First-principles data

rev-vdW-DF2 run on Ba1 Ca1 In1 Zn1 [F-43m, #216], substitutional Hf on the Ca site, 1 in 8 (remark: doubtful: it includes the strain energy of another functional's geometry) finished: energy of substitution = 1.70 eV
DFT-HSE06 run on Na2CrF4 [P21/c] finished: maximum local spin moment = 3.312 μ_B
DFT-HSE06 run on B1 Ca1 Ru1 [P4/nmm, #129] (remark: doubtful) finished: stiffness matrix element C11 = 183.8 GPa, stiffness matrix element C12 = 43.22 GPa, Hill-averaged Poisson ratio = 0.217
DFT-PBEsol run on Ti5Si3O [P63/mcm], neutral O vacancy, 36-atom cell, from the pure elements finished: ΔEf = 4.83 eV
OFR2 run on Co1 Sn2 [I4/mcm, #140], substitutional Ru on the Co site, 1 in 8 (remark: doubtful: it includes the strain energy of another functional's geometry) finished: energy of substitution = -0.37 eV
DFT-PBEsol run on La5YAg4 [P4/mmm] finished: average DOS within approximately ±0.2 eV of the Fermi level = 1.210 states/eV per atom, Hill shear modulus = 15.53 GPa, E_VRH = 42.19 GPa, stiffness matrix element C11 = 64.26 GPa, stiffness matrix element C12 = 41.15 GPa, stiffness matrix element C13 = 44.85 GPa
DFT-PBEsol run on Bi3 Na3 S8 Zr1 [R-3m, #166] finished: formation enthalpy = -0.93 eV per atom
DFT-r2SCAN run on (311)-oriented fcc Ir surface, 10.4 Å film finished: work function = 5.33 eV; vs measured: Ir (Fm-3m): work function 5.27 eV (thermionic)
DFT-PBEsol run on orthorhombic MnAl6, substitutional Si on the Al site (site 2 of 3), 2.78% Si finished: average DOS within approximately ±0.4 eV of the Fermi level = 0.330 states/eV per atom
HSEsol run on Cu3 Fr1 S2 [P-3m1, #164], neutral interstitial S, 36-atom cell finished: calculated widest band gap in the vicinity of the Fermi level = 1.907 eV, calculated electronic gap between occupied and empty levels = 0.742 eV
DFT (LDA) run on S2 Se2 V1 Zr1 [P2/m, #10], 2D sheet, 1 layer finished: average DOS within approximately ±0.2 eV of the Fermi level = 0.653 states/eV per atom, spin polarization P close to the Fermi level = 75.34 %, maximum local spin moment = 0.891 μ_B
DFT (LDA) run on (001)-oriented O4 Sr1 Te1 surface [C2/c, #15], 6.2 Å film (remark: doubtful: it includes the strain energy of another functional's geometry) finished: E_surf = 1.02 J/m2
HSE06+D3(BJ) run on Bi2 S1 Sb2 Te5 [Cm, #8], substitutional I on the Te site (site 5 of 5), 1 in 15 finished: calculated widest band gap in the vicinity of the Fermi level = 0.604 eV, calculated electronic gap between occupied and empty levels = 0.000 eV
DFT-r2SCAN run on L21 TiCo2Al finished: average DOS within approximately ±0.2 eV of the Fermi level = 0.294 states/eV per atom, avg. Fermi velocity vF = 4.583 10⁵ m/s, spin polarization P close to the Fermi level = 98.96 %, maximum local spin moment = 0.817 μ_B; vs measured: ordered moment 0.35 μB (for Co)
EV93 run on (100)-oriented Hg1 S3 Zn2 surface [Imm2, #44], 7.8 Å film finished: CBM depth below vacuum = 3.59 eV
DFT-HSE06 run on In1 Si1 Te3 [P-31m, #162], substitutional Ru on the Te site, 16.7% Ru finished: calculated electronic gap between occupied and empty levels = 0.000 eV
optPBE-vdW run on O8 Ta1 Ti1 Zr2 [C222, #21] (remark: doubtful: it includes the strain energy of another functional's geometry) finished: formation enthalpy = -3.35 eV per atom
DFT-r2SCAN run on (100)-oriented ordered MgS0.8Se0.2 surface [I4/mmm, #139], 3.7 Å film finished: IP = 5.32 eV
HSE12s run on (010)-oriented Al6 Cu5 Ni1 surface [Cmmm, #65], 12.3 Å film (remark: doubtful: it includes the strain energy of another functional's geometry) finished: E_surf = 0.73 J/m2
vdW-DF3-opt1 run on kotulskite (PdTe), (11-20) surface plane, 8.3 Å film finished: average DOS within approximately ±0.2 eV of the Fermi level = 0.518 states/eV per atom
DD-r2SCANH run on Cd2 F8 Si1 [C2/m, #12] finished: calculated band-gap energy = 9.07 eV
r2SCAN+rVV10 run on Hf1 S3 Se3 Sn2 [P3m1, #156], substitutional Sb on the S site (site 2 of 3), 1 in 12 (remark: doubtful: the moment doesn't fit the electron count, so bands are partly filled on this k-mesh) finished: total spin moment ms of the cell = 0.778 μ_B, maximum local spin moment = 0.160 μ_B
DFT-r2SCAN run on Al6 Se1 Te5, 2D sheet (remark: doubtful) finished: IP = 5.30 eV
optB88-vdW run on Hf1 Mg1 Zn11 [P-1, #2], substitutional Ga on the Zn site (next to 10 Zn), 1 in 22 finished: average DOS within approximately ±0.4 eV of the Fermi level = 0.235 states/eV per atom
DFT-PBEsol run on (001)-oriented scheelite-type PrAsO4 surface, 11.5 Å film finished: avg. NN distance rNN = 1.823 Å, separation of the film's two opposite outermost atomic planes = 10.35 Å, minimum nearest-neighbour distance = 1.691 Å
mBEEF run on Al1 Au2 Sc1 [Fm-3m, #225], neutral Al-site vacancy, 32-atom cell, from the pure elements (remark: doubtful: it includes the strain energy of another functional's geometry) finished: ΔEf = 1.99 eV
DFT-HSE06 run on (110)-oriented ordered GeS0.5Te0.5 surface [P21/m, #11], 16.4 Å film finished: calculated band-gap energy = 0.96 eV
PET-OMat-S (machine-learned potential) run on Fe4 Ga4 Y3 [I-43m, #217] finished: formation enthalpy = -0.34 eV per atom
HSEsol run on In2Ga3AsSb4 [R3m], (11-20) surface, 6.6 Å film finished: calculated band-gap energy = 0.65 eV
rVV10 run on At3 Sb1 [R-3, #148], 2D sheet, 3 layers finished: IP = 5.77 eV
DFT (LDA) run on zinc-blende InAs, substitutional Na on the In site, 1 in 16 (remark: doubtful) finished: total spin moment ms of the cell = 0.001 μ_B
PBEsol+SOC run on Al6 Pt1 Sr1 [P4/mmm, #123] finished: atomic volume = 19.7 Å^3/atom